First-principles data

With HSE06, we obtain for LaFeSe3 in Pnma (spins alternating (110) planes) a calculated band gap of 0.97 eV.
With HSE06, we obtain for ZrNb₂N in P4/nmm, tetragonal a calculated band gap of 0.00 eV.
With PBEsol, we obtain for Nb₃Co₄Ge₄ in Immm, orthorhombic (in the Hf₃Co₄Ge₄ lattice) a calculated band gap of 0.00 eV.
Calculations on Au₂CdGeS₃Se in Cm, monoclinic with r2SCAN yield a calculated band gap of 0.69 eV.
With BLYP, we obtain for LaAsO4 in I41/amd a calculated band gap of 4.09 eV.
With r2SCAN, we obtain for Mo₃Se₂Te₄ in P6̄m2, hexagonal a calculated band gap of 0.40 eV.
Calculations on Na₂AlH₅ in P4/mmm, tetragonal with r2SCAN0 yield a calculated band gap of 3.97 eV.
With mBEEF, we obtain for Nb₂RuCo₃ in R3̄m, rhombohedral a calculated band gap of 0.00 eV.
With QSGW, we obtain for KAlO₂ in P6₃/mmc, hexagonal a calculated band gap of 8.45 eV.
Calculations on TiSiO4 in Cmmm with HSE12s yield a calculated band gap of 3.00 eV.
Calculations on Ca₂PN₃ in Cmce, orthorhombic with optPBE-vdW yield a calculated band gap of 2.70 eV.
Calculations on Au₃InSnBi in R3, rhombohedral with OFR2 yield a calculated band gap of 0.00 eV.
When CdGeP2 (I-42d) is measured, the band gap is 1.8 eV. With HSE06, we obtain for chalcopyrite CdGeP₂ in I4̄2d, tetragonal a calculated band gap of 1.71 eV.
Experimentally, unstrained Zn2TiO4 (cubic inverse spinel, Fd-3m) has an optical gap of 3.56 eV (direct Tauc plot, phase assigned within multiphase powder, diffuse reflectance Tauc plot). Calculations on Zn2TiO4 in P4322 (-0.75% biaxial strain in the (001) plane) with HSE06 yield a calculated band gap of 4.18 eV.
Calculations on CoAgInSb in P2/m, monoclinic with PBEsol+DMFT yield a calculated band gap of 0.00 eV.
Calculations on CaMgPF in P4/nmm, tetragonal with r2SCAN+rVV10 yield a calculated band gap of 1.99 eV.
Calculations on CH₄N₂Se in P4̄2₁m, tetragonal (+1% (001) biaxial strain) with DD-r2SCANH yield a calculated band gap of 6.38 eV.
With PBEsol+DMFT, we obtain for VScO₃ in P6₃/mmc, hexagonal a calculated band gap of 2.12 eV.
Calculations on Ca₃YPt₄ in I4/mmm, tetragonal with HSE06 yield a calculated band gap of 0.00 eV.
In experiments on NbSn2 (Fddd), the band gap is 0 eV (a metal, no gap). With TM, we obtain for NbSn₂ in P6₄22, hexagonal a calculated band gap of 0.00 eV.
With PBEsol, we obtain for ordered Sn₀.₂₅Ge₀.₇₅S₀.₅Te₀.₅ in R3̄m, rhombohedral a calculated band gap of 0.00 eV.
With r2SCAN50, we obtain for PbHfSe₃ in Pm3̄m, cubic a calculated band gap of 2.87 eV.
With HSE06, we obtain for 6H-Ba₄Ta₂O₉ in P6₃/m, hexagonal ([11̄00] axis strained uniaxially by -2.4%) a calculated band gap of 5.60 eV.
With r2SCAN+D3(BJ), we obtain for HfTaSnTe6 in P3m1 (+3% uniaxial strain along [11-20]) a calculated band gap of 0.00 eV.